Formula & Symmetry & observed & Theory & Bulk modulus B [GPa] \\
\hline
cubic niobium nitride & Fm-3m & bulk modulus 348 GPa & revTPSS & 324 \\